GGA-PBE run on tetragonal SrZrO3 (I4/mcm) finished: average volume per atom = 14.2 A^3/atom; vs experiment: SrZrO3 (Pnma): volume 13.79 Å³/atom (diffraction)
rVV10 run on WMo2NbSe8 (Pmm2, orthorhombic), -0.75% biaxial strain in the (010) plane finished: average volume per atom = 21.4 A^3/atom
GGA-PBEsol run on PdBi (P63/mmc, hexagonal) finished: average volume per atom = 22.1 A^3/atom; vs experiment: volume 22.04 Å³/atom (diffraction)
GGA-PBEsol run on NbScAs2 (P-6m2, hexagonal), at 7.5 GPa finished: average volume per atom = 17.6 A^3/atom